DFT-PBEsol gives Ag1 Cl2 Cu1 (No. 115) an orientationally averaged effective hole mass (harmonic average) of 0.549 mₑ, a Hill shear modulus of 4.53 GPa, a Hill Young's modulus E_H of 13.17 GPa, a single-crystal elastic constant C11 of 54.70 GPa and a single-crystal elastic constant C12 of 36.85 GPa.
DFT-PBEsol gives Mn1 Mo3 (No. 65) a volume of 14 Å³ per atom.
DFT-r2SCAN gives Co3 Ga2 Ge1 (No. 65) (applied [100]–[001] shear of +3.6%) a total magnetic moment per atom of 0.3 μB/atom.
Experimentally, SrSi2 (I41/amd) has a formation enthalpy of -120.9 kJ/mol, or -0.4177 eV/atom (298 K, Knudsen effusion mass spectrometry and weight loss). OFR2 predicts that SrSi2 (P-3m1) has a formation enthalpy of -0.4 eV per atom.
PET-OMat-S+D3(BJ) (machine-learned potential) gives stannite Cu2ZnSiTe4 (No. 121) (-2.4% biaxial strain parallel to (100)) a volume of 26 Å³ per atom.
BEEF-vdW predicts that B4P3Sb (P3m1) has a lowest Γ-point phonon frequency excluding acoustic modes (imaginary reported as negative) of 106.1 cm⁻¹.
PET-OMat-S (machine-learned potential) predicts that O6 Pb1 Se1 Sr1 (No. 149) has a single-crystal elastic constant C44 of 34.53 GPa, a Poisson's ratio (Hill) of 0.291, a polycrystalline P-wave velocity of 4.840 km/s, a speed of sound (shear waves, polycrystal) of 2.629 km/s and a θ_D^el of 354.8 K.
PET-MAD-S 1.6 (machine-learned potential) predicts that NaSbS2 (C2/c) has a formation enthalpy of -0.8 eV per atom.
revTPSS gives Rh1 Sr1 Zn1 (No. 74) (remark: doubtful: it includes the strain energy of another functional's geometry) a formation enthalpy of -0.2 eV per atom.
DFT-PBEsol predicts that As5 Ga1 In6 Sb2 (No. 160) has a calculated E_gap of 0.0 eV.
DFT-PBEsol gives Al2 As1 B1 P2 (No. 119) (uniaxial strain ε = +2% along [100]) a lowest Γ-point phonon frequency excluding acoustic modes (imaginary reported as negative) of 93.42 cm⁻¹, an average lattice thermal conductivity at 300 K of 23.65 W/(m·K), a κ_lat ⊥ c at 300 K of 27.88 W/(m·K) and a mean κ_lat of the monoisotopic crystal at T = 300 K of 23.77 W/(m·K).
DFT-r2SCAN gives W2TaMo3 (Cmm2) (on the lattice of Ti2TaMo3) a mean nearest-neighbour distance of 2.714 Å and a mean radius of the first coordination shell around the tungsten site of 2.880 Å.
DFT-r2SCAN gives Cl1 La1 Se1 (No. 62) a calculated E_gap of 1.7 eV.
DFT-r2SCAN gives Ag1 Ir2 Zn3 (No. 65) a calculated density of 13.58 g cm⁻³, a mean nearest-neighbour distance of 2.592 Å, a unit-cell edge length a of 4.255 Å, a b of 12.88 Å, a c-axis length of 3.073 Å and a mean distance between the silver site and the 14 closest atoms of 2.818 Å.
r2SCAN+D3(BJ)-ATM gives Be2 N3 P1 (No. 36) a CBM effective mass of 0.56 mₑ.
r2SCAN+rVV10 gives Pd1 Ta4 (No. 69) a density of electronic states g(E) within roughly 0.2 eV on either side of the Fermi level of 0.951 states/eV per atom.
r2SCAN+D3(BJ) gives Ba1 O8 Sr1 Te2 (No. 148) a volume of 17 Å³ per atom.
DFT-PBEsol predicts that Lu1 O8 Sc1 V2 (No. 119) has an orientationally averaged effective hole mass (harmonic average) of 5.252 mₑ, a Hill shear modulus of 53.19 GPa, a Hill Young's modulus E_H of 142.9 GPa, a max. Γ phonon freq. (computed cell) of 924.4 cm⁻¹, an alloy formation enthalpy from the I41/amd parent compounds ScVO4 and LuVO4 of 7.329 meV atom⁻¹ and a Poisson's ratio (Hill) of 0.344.
DFT-r2SCAN predicts that Cu1 Ta1 (No. 129) (remark: without LO-TO splitting) has a highest optical phonon frequency at Γ of 204 cm⁻¹.
DFT-r2SCAN predicts that Ta4W4CuRu (Cmmm) has a volume of 16 Å³ per atom.
DFT-PBEsol predicts that Au2 H1 P1 S4 (No. 1) has a total (electronic + ionic) dielectric constant of 8.
HISS gives C1 Ga2 Mn2 Y1 (No. 123) a K_0 of 98 GPa.
DFT-HSE06 predicts that Heusler Co2MnGa (Fm-3m) (-1% biaxial strain in the (111) plane) (remark: doubtful) has a lowest Γ-point phonon frequency excluding acoustic modes (imaginary reported as negative) of 179.9 cm⁻¹.
DFT-PBEsol predicts that F2 O3 Sr4 (No. 12) has a formation enthalpy of -3.1 eV per atom.
r2SCAN+D3(BJ) gives YInO3 (Pnma) (-1.6% biaxial strain in the (010) plane) an elastic strain energy of 5.475 meV atom⁻¹ and an average in-plane normal stress (+ tensile, − compressive) of -4.300 GPa.
DFT-r2SCAN predicts that Ba2TiNbO6 (Fm-3m) (at 6 GPa) has a unit-cell edge length a of 8.014 Å, a calculated density of 6.600 g cm⁻³, a mean nearest-neighbour distance of 2.164 Å, a shortest center-to-vertex distance in the Ti coordination polyhedron of 1.994 Å, a maximum distance from Ti to its first-shell neighbors of 1.994 Å and a volume strain ε_V of -3.065 %.
r2SCAN+rVV10 predicts that Pt1 S2 Se2 Zr1 (No. 12) (remark: without LO-TO splitting) has a highest optical phonon frequency at Γ of 322 cm⁻¹.
SevenNet-0 (machine-learned potential) predicts that H2 O2 S1 Se1 Y2 (No. 6) has a volume of 19 Å³ per atom.
DFT-HSE06 gives Ni1 Ti2 W1 (No. 225) (uniaxial strain ε = +1% along [001]) (remark: without LO-TO splitting) a highest optical phonon frequency at Γ of 284 cm⁻¹.
r2SCAN+D3(BJ) gives Al2 Mg2 S3 Te2 (No. 164) a volume of 24 Å³ per atom.
DFT-HSE06 predicts that Mg1 P4 (No. 14) has a calculated direct gap E_g,dir of 1.356 eV.
BEEF-vdW gives Mg2 S5 Zn3 (No. 160) (applied [1-100]–[11-20] shear of +3.38%) a calculated E_gap of 2.3 eV.